DFT results

ZrTiAu6 (No. 12), hafnium substituting for zirconium, 1 out of 4; DFT-HSE06; electronic density of states near the Fermi level (within about 0.4 eV) 0.484 states/eV per atom
Pd9In2Sb (No. 123); MS1; electronic density of states near the Fermi level (within about 0.4 eV) 0.604 states/eV per atom
Ca2Pt6Si3 (P31m), As substituting for Si, 1 in 9; BEEF-vdW; electronic density of states near the Fermi level (within about 0.4 eV) 0.412 states/eV per atom
Ta3W (P4/mmm), neutral Ta vacancy (next to 4 Ta and 4 W), 32-atom cell; DFT-HSE06 (remark: doubtful: the average over energy may be far from the value at the Fermi level itself, and can even change the other way); electronic density of states near the Fermi level (within about 0.4 eV) 0.802 states/eV per atom
SrCu2Al3 (No. 63), tin substituting for aluminum (7-fold site), 1 out of 12; r²SCAN-L; electronic density of states near the Fermi level (within about 0.4 eV) 0.226 states/eV per atom
Rh7Ni2 (No. 162), platinum substituting for nickel, 1 out of 6; TM; electronic density of states near the Fermi level (within about 0.4 eV) 1.506 states/eV per atom; spin polarisation in the vicinity of the Fermi level -1.32 %; highest spin magnetic moment among all atomic sites 0.732 μB
CrTi2ZrN4 (No. 160), phosphorus substituting for nitrogen (next to 3 Cr and 3 Ti), 1 out of 16; DFT-PBEsol; electronic density of states near the Fermi level (within about 0.4 eV) 0.458 states/eV per atom; spin polarisation in the vicinity of the Fermi level 3.22 %; total magnetization of the cell 3.137 μB; highest spin magnetic moment among all atomic sites 2.106 μB
manganese aluminium boride MAB phase; DFT (LDA); electronic density of states near the Fermi level (within about 0.4 eV) 0.609 states/eV per atom; spin polarisation in the vicinity of the Fermi level 15.29 %; highest spin magnetic moment among all atomic sites 0.371 μB; vs experiment: ordered moment 0.71 μB (for Mn, at 1.6 K, by neutron diffraction)
CaPd4Bi2 (P42/mnm), Sr substituting for Ca, 1 in 4; r²SCAN+SOC; electronic density of states near the Fermi level (within about 0.4 eV) 0.501 states/eV per atom
Ni2AgIn (No. 187), mercury substituting for silver (site 2 of 3), 1 out of 9; OFR2; electronic density of states near the Fermi level (within about 0.4 eV) 0.959 states/eV per atom
Sc3Si5 (No. 157), neutral missing silicon atom (3-fold site), 24-atom supercell; HISS; electronic density of states near the Fermi level (within about 0.4 eV) 0.275 states/eV per atom
hafnium disilicide (No. 15), zinc substituting for silicon (next to 6 Hf and 2 Si), 1 out of 20; DFT-PBEsol; electronic density of states near the Fermi level (within about 0.4 eV) 0.217 states/eV per atom
Ta3NbCo8 (No. 156), copper substituting for cobalt (site 3 of 4), 1 out of 24; DFT-PBEsol; electronic density of states near the Fermi level (within about 0.4 eV) 1.406 states/eV per atom; spin polarisation in the vicinity of the Fermi level -4.69 %; highest spin magnetic moment among all atomic sites 0.636 μB
Y2Ru3CoSi4 (No. 115); AM05; electronic density of states near the Fermi level (within about 0.4 eV) 0.507 states/eV per atom
Rh2CuAl3 (No. 10); DFT-r2SCAN (remark: doubtful: the cells may differ in a second way, such as a distortion that only some of them made, so their differences needn't come from the stated change); electronic density of states near the Fermi level (within about 0.4 eV) 0.370 states/eV per atom
BaCaIrGa (R3m); DFT-r2SCAN; electronic density of states near the Fermi level (within about 0.4 eV) 0.791 states/eV per atom